Calculated properties

[PET-OMAD-S (machine-learned potential)] ScRbO2 (space group No. 194), uniaxial [1-100] strain of +2%: energy relative to the unstrained structure = 3.296 meV per atom, tension-positive uniaxial stress = 3.637 GPa
[HLE17] AgCNS (space group R3m): theoretical band-gap energy = 3.77 eV; vs measured: AgCNS (C2/c): band gap = 3.4 eV (powder, nanostructure, diffuse reflectance)
[DD-RSH-CAM+SOC] SnGeSSe (space group No. 31): theoretical band-gap energy = 1.25 eV
[r2SCAN+D3(BJ)] MgTe (space group R-3m), -2% uniaxial strain along [11-20]: energy relative to the unstrained structure = 1.536 meV per atom, tension-positive uniaxial stress = -0.753 GPa